Task: estimate the PET-MAD-S 1.6 (machine-learned potential) result for Li2Al3Ag3 (Pmmn) (2 + 2 superlattice).
Answer: volume per atom 16 Å³/atom

Q: What does PBE+D3(BJ) give for monoclinic ordered Ta₀.₅Nb₀.₅WS₂Se₂ (Pm) (superlattice with 1/1 periodicity)?
A: The volume per atom is 19 Å³/atom.

Task: estimate the Stillinger-Weber (force field) result for trigonal ordered Hg₀.₅Zn₀.₅Se₀.₅Te₀.₂₅S₀.₂₅ (P3m1) (superlattice with 1/1 periodicity).
Answer: volume per atom 26 Å³/atom

Task: estimate the PBEsol result for cubic SnAlZr₆ (Pm3̄).
Answer: volume per atom 21 Å³/atom

Q: What does r²SCAN give for cubic calcium bromide (Fm3̄m)?
A: The volume per atom is 30 Å³/atom.
As measured, CaBr2 (Pnnm) has a volume of 32.74 Å³/atom (diffraction).

Task: estimate the LDA result for monoclinic NiPdSiGe (P2₁) (superlattice with 2/2 periodicity).
Answer: volume per atom 14 Å³/atom

Task: estimate the PET-OMat-S (machine-learned potential) result for rhombohedral ordered NiSe₀.₅S₀.₅ (R3m) (superlattice with 1/1 periodicity).
Answer: volume per atom 15 Å³/atom

Task: estimate the LDA result for In2GaAlAs2P2 (Pmm2) (3 + 3 superlattice).
Answer: volume per atom 23 Å³/atom

Q: What does r²SCAN give for hexagonal Au₃Mg (P6₃/mmc)?
A: The volume per atom is 17 Å³/atom.
Experimentally, Au3Mg (Cmcm) has a volume of 16.92 Å³/atom (diffraction).

Task: estimate the PBE result for GdGeSn (I-4m2).
Answer: volume per atom 26 Å³/atom

Q: What does PET-OMAD-S (machine-learned potential) give for tetragonal ordered GaSb₀.₅As₀.₅ (P4̄m2) (superlattice with 2/2 periodicity)?
A: The volume per atom is 26 Å³/atom.

Q: What does PET-OMat-S (machine-learned potential) give for paraelectric hexagonal yttrium manganite?
A: The volume per atom is 13 Å³/atom.
In the lab, YMnO3 (P63cm) shows a volume of 12.49 Å³/atom (diffraction).